Simulation summary

DFT (PBEsol) run on Hf2N2O (space group C2/c), -2% biaxial strain in the (001) plane finished: volume per atom = 12.0 Å³/atom
DFT (PBEsol) run on antifluorite K2Se, +1.5% biaxial strain in the (001) plane finished: volume per atom = 37.6 Å³/atom; vs measured: unstrained K2Se (Fm-3m): volume = 37.69 Å³/atom (diffraction)
DFT (PBE) run on cubic ClCsO4 finished: volume per atom = 22.0 Å³/atom; vs measured: volume = 21.01 Å³/atom (diffraction)
DFT-LDA run on WMo3Te8 (space group P-6m2), -1% uniaxial strain along [11-20] finished: volume per atom = 24.2 Å³/atom
r2SCAN meta-GGA run on beta-HGaO2 (space group Pmn21), at 10 GPa finished: volume per atom = 7.5 Å³/atom; vs measured: HGaO2 (Pnma) at ambient pressure: volume = 8.22 Å³/atom (293 K, diffraction)
MACE-MPA-0 (machine-learned potential) run on InNi2Sb (space group #4), at 16 GPa finished: volume per atom = 14.9 Å³/atom
PBE+D3(BJ) run on S3W (space group #221) finished: volume per atom = 25.1 Å³/atom
r2SCAN meta-GGA run on Ge3N8Si3 (space group #5) finished: volume per atom = 10.4 Å³/atom
MEAM (force field) run on fcc Cu finished: volume per atom = 11.8 Å³/atom; vs measured: volume = 11.79 Å³/atom (293 K, diffraction)
DFT (PBEsol) run on PaN (space group P63/mmc) finished: volume per atom = 14.9 Å³/atom
DFT (PBE) run on CaY2SnS6 (space group P-6m2) finished: volume per atom = 26.1 Å³/atom
Tersoff (force field) run on quartz (O2Si) (space group #154), -1% biaxial strain in the (0001) plane finished: volume per atom = 13.6 Å³/atom; vs measured: unstrained O2Si (P3221): volume = 12.58 Å³/atom (298 K, diffraction)
vdW-DF-cx run on tetragonal O2Zr finished: volume per atom = 11.2 Å³/atom; vs measured: volume = 11.13 Å³/atom (diffraction)
DFT (PBEsol) run on KLaO6Sn2 (space group #123), -1% uniaxial strain along [001] finished: volume per atom = 13.4 Å³/atom
DFT-LDA run on GeSi2 (space group #156) finished: volume per atom = 20.5 Å³/atom
vdW-DF-cx run on wurtzite GaSb (space group P63mc) finished: volume per atom = 29.6 Å³/atom
EAM (force field) run on tetrataenite (FeNi), +1% biaxial strain in the (001) plane finished: volume per atom = 10.4 Å³/atom; vs measured: unstrained FeNi (P4/mmm): volume = 11.49 Å³/atom (diffraction)
DFT (PBEsol) run on PbFCl-type BaClF finished: volume per atom = 22.8 Å³/atom; vs measured: volume = 23.25 Å³/atom (diffraction)
r2SCAN meta-GGA run on gamma'-CMo finished: volume per atom = 10.4 Å³/atom
MACE-MPA-0 (machine-learned potential) run on Al2GaGeMn2 (space group #99), +0.8% biaxial strain in the (001) plane finished: volume per atom = 15.1 Å³/atom
DFT (PBEsol) run on Al2NiRu (space group #123), +2% biaxial strain in the (110) plane finished: volume per atom = 12.9 Å³/atom
rigid-ion Morse (force field) run on Fe2MgO4 (space group #141), -0.8% uniaxial strain along [100] finished: volume per atom = 10.3 Å³/atom; vs measured: unstrained Fe2MgO4 (P4122): volume = 9.98 Å³/atom (diffraction)
MACE-MPA-0+D3(BJ) (machine-learned potential) run on BaCaO6Sn2 (space group #121) finished: volume per atom = 13.6 Å³/atom
DFT (PBEsol) run on La2Ni7 (space group #166), -1% biaxial strain in the (0001) plane finished: volume per atom = 14.1 Å³/atom; vs measured: unstrained La2Ni7 (P63/mmc): volume = 15.21 Å³/atom (diffraction)
PET-OMat-S (machine-learned potential) run on AsCr2 (space group #129) finished: volume per atom = 13.4 Å³/atom; vs measured: volume = 13.64 Å³/atom (diffraction)
Stillinger-Weber (force field) run on Cd5S3Se3Zn (space group #156), -1% biaxial strain in the (0001) plane finished: volume per atom = 24.9 Å³/atom
MACE-MPA-0 (machine-learned potential) run on BrCdCsI2 (space group #47) finished: volume per atom = 40.7 Å³/atom
DFT (PBE) run on B5GaP6 (space group #157) finished: volume per atom = 13.0 Å³/atom
rev-vdW-DF2 run on CdCl2 (space group R-3m) finished: volume per atom = 24.9 Å³/atom; vs measured: volume = 24.94 Å³/atom (diffraction)
DFT (PBE) run on CSi3 (space group #160) finished: volume per atom = 14.8 Å³/atom
DFT (PBEsol) run on Cu3NaS2 (space group #12) finished: volume per atom = 15.9 Å³/atom
MACE-MPA-0 (machine-learned potential) run on GeSb2Te4 (space group R-3m), +1% biaxial strain in the (0001) plane finished: volume per atom = 30.6 Å³/atom